How well do first-principles methods describe Dy2O2Se (P-3m1)?

Lattice constant c. Calculations give 6.751 Å with DFT-PBEsol. Experiment gives 6.786 Å (single crystal, 100 K, single-crystal X-ray diffraction).

Lattice constant a. Calculations give 3.793 Å with DFT-PBEsol. Measurements give 3.832 Å (single crystal, 100 K, single-crystal X-ray diffraction).